Formula, Space group, Functional, Result, measured
monoclinic Cu₂MnO₃, Cm, r2SCAN+U, volume 11.4 Å³ per atom, -
orthorhombic GaO₄Ta, P2₁2₁2, r2SCAN meta-GGA, volume 10.7 Å³ per atom, -
tetragonal AuCrPt₂Zn₂, P4mm, GGA-PBE, density 14.11 g/cm³; cohesive energy 3.76 eV/atom; states at Fermi level 0.30 per eV per atom, -
Li4SiO4, Cm, "a learned potential, on a structure that the potential relaxed and DFT didn't", "volume by a learned potential, on a structure that it relaxed and DFT didn't 11.35 Å³ per atom; formation energy by a learned potential, on a structure that it relaxed and DFT didn't -2.608 eV per atom; energy above rivals by a learned potential, on a structure that it relaxed and DFT didn't 73 meV per atom", "Li4SiO4 (P21/m): formation enthalpy -556.9 kcal/mol, or -2.683 eV/atom (298 K)"
hexagonal AsCuK, P6₃/mmc, r2SCAN meta-GGA, largest atomic moment 0.05 μB; magnetisation 0.03 T; size of the spin polarisation at Fermi level 30 %; lead of parallel spins over the best other order 0.0 meV per magnetic atom, -
silver subfluoride (Ag₂F), P3̄m1, HSE06 hybrid DFT, density 8.47 g/cm³; energy above competing phases -30 meV/atom, density 8.6 g/cm³ (298 K)
monoclinic ClHO, Cc, HSE06 hybrid DFT, calculated band gap 4.37 eV, -
orthorhombic As₂CsPtRb, Cmcm, HSE06 hybrid DFT, calculated least direct gap 1.51 eV, -
monoclinic Br₄I₈Sc₂Sn₃, P2, r2SCAN+rVV10, formation energy -1.06 eV per atom, -
tetragonal Cu₂Ge₂Ho, I4/mmm, r2SCAN meta-GGA, volume 16.5 Å³ per atom, -
orthorhombic La₂O₅Se, Cmc2₁, r2SCAN meta-GGA, net magnetic moment 0.00 μB per atom, -
tetragonal Cl₅Li₄Mn, P4/nmm, r2SCAN+U+rVV10, net magnetic moment 0.00 μB per atom, -
YAsP4, P21/m, r2SCAN meta-GGA, density 3.77 g/cm³; energy above competing phases 15 meV/atom; cohesive energy 4.05 eV/atom, -
triclinic Li₂NiO₈W₂, P1̄, r2SCAN+U, largest atomic moment 1.71 μB; magnetisation 0.00 T; lead of parallel spins over the best other order -4 meV per magnetic atom, "ordered moment 1.8 μB (triclinic, for Ni, 1.5 K, neutron powder diffraction)"
Pd2Sn3Sb, P-4m2, r2SCAN meta-GGA, bulk modulus 89 GPa, -
monoclinic Bi₅Se₁₂Y₃, Cm, r2SCAN+rVV10, formation energy -1.07 eV per atom, -
orthorhombic NbO₄Rh, Cmm2, r2SCAN meta-GGA, density 6.42 g/cm³; energy above competing phases -8 meV/atom; cohesive energy 5.94 eV/atom, -
tetragonal FeKO₄Si, I4̄, r2SCAN+U, net magnetic moment 0.00 μB per atom, -
hexagonal BeLiP, P6̄m2, "a learned potential, on a structure that the potential relaxed and DFT didn't", "volume by a learned potential, on a structure that it relaxed and DFT didn't 14.78 Å³ per atom; formation energy by a learned potential, on a structure that it relaxed and DFT didn't -0.582 eV per atom; energy above rivals by a learned potential, on a structure that it relaxed and DFT didn't 104 meV per atom", BeLiP (P4/nmm): volume 13.15 Å³/atom (diffraction)
tetragonal BaO₂Pd, P4/mmm, HSE06 hybrid DFT, volume 15.8 Å³ per atom, -
orthorhombic F₂Hg, Pnma, GGA-PBE, formation energy -1.37 eV per atom, "F2Hg (fluorite (C1), Fm-3m): formation enthalpy -422.6 kJ/mol (298.15 K)"
orthorhombic Cs₂CuPaSe₄, Fddd, r2SCAN+rVV10, volume 36.6 Å³ per atom, -
orthorhombic BN₃OSi₂, Ima2, r2SCAN meta-GGA, volume 12.9 Å³ per atom, -
tetragonal F₆FeMn₂, P4₂/mnm, r2SCAN+U, density 4.01 g/cm³; energy above competing phases 2 meV/atom, -
tetragonal In₂LiP₃Zn, I4̄m2, DD-r2SCANH with spin-orbit coupling, excess of the least direct gap over the band gap by DD-r2SCANH 0.00 eV, -
Be2(PO4)F, Cc, r2SCAN meta-GGA, net magnetic moment 0.00 μB per atom, -
GeSe2, Fdd2, r2SCAN+rVV10, bulk modulus 21 GPa, -
monoclinic CdNa₂O₂, P2₁/c, r2SCAN meta-GGA, density 4.30 g/cm³; cohesive energy 3.08 eV/atom, -
YbPtIn2, Cmcm, GGA-PBE, net magnetic moment 0.00 μB per atom, -
GdAlI, P-3m1, r2SCAN+rVV10, largest atomic moment 7.16 μB; magnetisation 0.94 T; size of the spin polarisation at Fermi level 31 %; lead of parallel spins over the best other order -14 meV per magnetic atom, -
monoclinic Ba₃MoO₉Tc₂, C2/m, r2SCAN+U, volume 13.3 Å³ per atom, -
triclinic Be₃O₁₃P₄, P1, r2SCAN meta-GGA, formation energy -2.55 eV per atom, -